Nb3TiSi2Sn2 (P3m1) was studied in PET-OMAD-S (machine-learned potential), where its volume per atom equals 19 Å³/atom.
Al₃Fe₂ (P3̄m1) was studied in DFT-LDA (remark: not the ground state; doubtful), where its formation energy equals -0.3 eV atom⁻¹.
Within vdW-DF-cx, Sc₃Tl (Pm3̄m) is found to have a lowest optical-branch frequency at the BZ center (negative for an imaginary mode) of 121.0 cm⁻¹.
C₃₄H₂₀F₄O₂ (P1̄) (at 1.5 GPa) was studied in HSE06+D3(BJ), where its volume per atom equals 9 Å³/atom. As measured, C34H20F4O2 (P-1) at ambient pressure has a volume of 10.09 Å³/atom (93 K, diffraction).
Within r²SCAN, AgAl₆Ba (P4/mmm) (with the lattice vectors of BaAgZn₆) is found to have a mean density of states in a window of roughly ±0.2 eV centred on EF of 0.258 states/eV per atom.
Within BEEF-vdW, AgCuPd₄ (C2/m) is found to have a mean density of states in a window of roughly ±0.2 eV centred on EF of 1.290 states/eV per atom.
BaGa₆Pd (P4/mmm) (+2% isotropic strain within the (001) plane) was studied in PET-OMAD-S (machine-learned potential), where its strain energy equals 5.368 meV/atom and its ⟨σ∥⟩ (tension positive) equals 2.095 GPa.
Within r²SCAN+D3(BJ), C7H10O5 (P21) (at 1.5 GPa) is found to have a unit-cell parameter a of 4.997 angstrom, a unit-cell parameter b of 7.502 angstrom, a lattice constant c of 9.359 angstrom, a density of 1.653 g/cc, a mean nearest-neighbour distance of 1.143 angstrom and a distance from oxygen to the closest atom in its first coordination shell of 0.989 angstrom.
Within GGA-PBEsol, AgAu₃In₂Sn₃ (P3m1) is found to have a volume per atom of 23 Å³/atom.
Within r²SCAN, GaHg₂Pt₂ (P4/mbm) (remark: doubtful) is found to have a formation energy of -0.2 eV atom⁻¹.
Hf₂MgSi₂ (Immm) was studied in PET-OMat-S (machine-learned potential), where its formation energy equals -0.5 eV atom⁻¹.
AlO₄Pt (I4₁md) was studied in r²SCAN, where its mean density of states in a window of roughly ±0.4 eV centred on EF equals 0.445 states/eV per atom.